Simulation summary

A (11-20)-oriented surface of HfNbW2C3 [R3m] (6.3 Å thick) was studied in PBE, where its nearest-neighbor distance averaged over all atoms equals 2.075 angstrom, its extent of the slab's atomic coordinates along the surface normal equals 4.864 angstrom and its minimum nearest-neighbour distance equals 1.997 angstrom. Within PET-OMat-S (machine-learned potential), MnP<sub>2</sub>Ru [P2<sub>1</sub>/m] is found to have a G<sub>H</sub> of 108.0 GPa, a modulus of elasticity (Hill average) of 273.2 GPa, a Hill-averaged Poisson ratio of 0.265, a polycrystalline P-wave velocity of 6.821 km/s, an aggregate shear-wave velocity V<sub>S</sub> of 3.860 km/s and a θ<sub>D</sub> from the mean sound velocity of 551.0 K. Within PET-OMat-S+D3(BJ) (machine-learned potential), a two-dimensional crystal of Ga<sub>3</sub>H<sub>2</sub>P<sub>3</sub> [R3m] (1 ML) is found to have a cleavage energy E<sub>cl</sub> of 0.3 J/m2. a (110)-oriented MnV surface [Pm-3m] (4.0 Å thick layer) was studied in PBE (remark: doubtful: it includes the strain energy of another functional's geometry), where its surface energy σ equals 3.2 J/m2. Within r2SCAN+rVV10, a two-dimensional crystal of MoS<sub>3</sub>SeW [Pm] (1 ML) (remark: doubtful) is found to have an E<sub>vac</sub> − E<sub>VBM</sub> of 6.0 eV. The (11-20) surface of PbSnSe2 [R-3m] (4.3 Å film) was studied in PBE, where its CBM depth below vacuum equals 3.4 eV. Within PBE, Sn3Si5Ge8 [Pmm2] is found to have a unit-cell parameter a of 4.118 angstrom, a b of 8.245 angstrom and a unit cell dimension c of 11.68 angstrom. a (100)-oriented CuTi<sub>2</sub> surface [I4/mmm] (7.2 Å thick layer) was studied in r2SCAN, where its surface energy σ equals 2.3 J/m2. a (110)-oriented thortveitite-type indium digermanate surface [C2/m] (10.5 Å thick layer) was studied in PBEsol, where its E<sub>vac</sub> − E<sub>VBM</sub> equals 7.4 eV. The (11-20) surface of MgZnO2 [R-3m] (9.0 Å film) was studied in PBEsol, where its E<sub>vac</sub> − E<sub>VBM</sub> equals 4.9 eV. Within PET-OMAD-S (machine-learned potential), MgCdZnTe3 [P63mc] is found to have an elastic stiffness c44 of 12.51 GPa, a Hill-averaged Poisson ratio of 0.337, a polycrystalline P-wave velocity of 3.420 km/s, an aggregate shear-wave velocity V<sub>S</sub> of 1.696 km/s and a θ<sub>D</sub> from the mean sound velocity of 178.8 K. Within LDA, a neutral missing lead atom (VPb) (site 1 of 4) in Pb<sub>4</sub>S<sub>3</sub>SnTe<sub>2</sub> [Cm] (30-atom cell, chemical potentials of the pure elements) is found to have a ΔE<sub>f</sub> of 1.6 eV. a (100)-oriented O<sub>4</sub>RuW surface [Cmmm] (6.8 Å thick layer) was studied in PBEsol, where its vacuum work function equals 5.7 eV. Within rSCAN, a (100)-oriented ordered RuGe<sub>0.5</sub>Si<sub>0.5</sub> surface [P2<sub>1</sub>] (9.5 Å thick layer) is found to have a calculated VBM–CBM gap of 0.0 eV. As measured, bulk RuGe0.5Si0.5 (alloy, P213) has a band gap of 0.2 eV (electrical transport). A sheet of BiSbTe3 was studied in PBE, where its nearest-neighbor distance averaged over all atoms equals 2.966 angstrom, its thickness excluding van der Waals radii equals 6.547 angstrom, its unit-cell parameter a equals 4.353 angstrom, its b equals 10.93 angstrom, its average distance d<sub>avg</sub> from Sb to the 3 nearest atoms equals 2.975 angstrom and its average distance d<sub>avg</sub> from Bi to the 3 nearest atoms equals 3.028 angstrom. Within r2SCAN, a (10-11)-oriented AlB2-type niobium diboride surface [P6/mmm] (8.3 Å thick layer) is found to have a surface energy σ of 1.9 J/m2. A silicon substitutional on aluminum (SiAl) (next to 1 Cu and 6 Pt) in Al<sub>4</sub>CuPt<sub>3</sub> [R3] (sublattice concentration 1/16) was studied in PBEsol, where its unit-cell parameter a equals 6.854 angstrom, its unit cell dimension c equals 8.343 angstrom, its mean dopant–neighbour distance over the 7 closest atoms equals 2.543 angstrom and its relative change in volume per atom equals -0.246 %. Within PBE, a germanium substitutional on gallium (GeGa) (site 2 of 2) in AlGa<sub>2</sub>N<sub>3</sub> [R3] (sublattice concentration 1/16) is found to have a substitution energy E<sub>sub</sub> of 2.5 eV. Mn2SSe [P3m1] was studied in PBEsol (remark: not the ground state; doubtful), where its E<sub>f</sub> equals -0.3 eV/atom. Within PET-OMat-S+D3(BJ) (machine-learned potential), the (11-20) surface of CuPt-ordered InGaSb2 [R3m] (9.1 Å film) is found to have a surface energy σ of 0.6 J/m2. Within PBEsol, a (111)-oriented cubic calcium difluoride surface (12.5 Å thick layer) is found to have a surface energy σ of 0.4 J/m2. When it is measured, the surface energy is 0.45 J/m² ((111) face, 298 K). Within optB88-vdW, a chlorine substitutional on sulfur (ClS) in MoSTe<sub>3</sub>W [P3m1] (sublattice concentration 1/4) (remark: doubtful: it includes the strain energy of another functional's geometry) is found to have a substitution energy E<sub>sub</sub> of 1.2 eV. Within PBE, wolframite-type scandium orthotantalate is found to have a mean atomic volume of 12 Å^3/atom. A (11-20) film of CsKBr2 (about 7 Å thick, with Tl for the outermost Cs) was studied in PBEsol, where its nearest-neighbor distance averaged over all atoms equals 3.179 angstrom, its thickness excluding van der Waals radii equals 4.272 angstrom and its first-neighbor distance from a substitutional site to the film's host atoms equals 3.180 angstrom. Within PBE, a (110)-oriented aluminium nitride surface [Fm-3m] (7.2 Å thick layer) is found to have an E<sub>vac</sub> − E<sub>VBM</sub> of 4.5 eV. When AlN (P63mc) is measured, the ionisation energy is 9.5 eV (air-exposed epitaxial film, unchanged after sputter and anneal, synchrotron ARUPS). A two-dimensional crystal of aluminium monoselenide [C2/m] (4-layer-thick film) was studied in rev-vdW-DF2, where its directionally averaged hole effective mass (harmonic mean) equals 0.890 m₀. LaPd3Se4 [Pm-3n] was studied in PBE, where its unit-cell parameter a equals 7.122 angstrom. Within PBEsol, a manganese substitutional on tungsten (MnW) (site 1 of 2) in tungsten mononitride [P6<sub>3</sub>/mmc] (sublattice concentration 1/16) (remark: doubtful) is found to have a substitution energy E<sub>sub</sub> of -0.2 eV. Al<sub>2</sub>AsIn<sub>2</sub>P<sub>2</sub>Sb [Pm] was studied in PET-OMat-S+D3(BJ) (machine-learned potential), where its mean atomic volume equals 26 Å^3/atom. Within LDA, a (11-20)-oriented AlGaPSb surface [R3m] (6.2 Å thick layer) is found to have a calculated smallest direct gap of 0.164 eV. ScTh<sub>3</sub> [Pm-3m] was studied in PET-MAD-S 1.6 (machine-learned potential), where its E<sub>f</sub> equals 0.0 eV/atom. Within LDA, the (100) surface of YCuAs2 [P4/nmm] (7.7 Å film) is found to have a vacuum work function of 4.3 eV.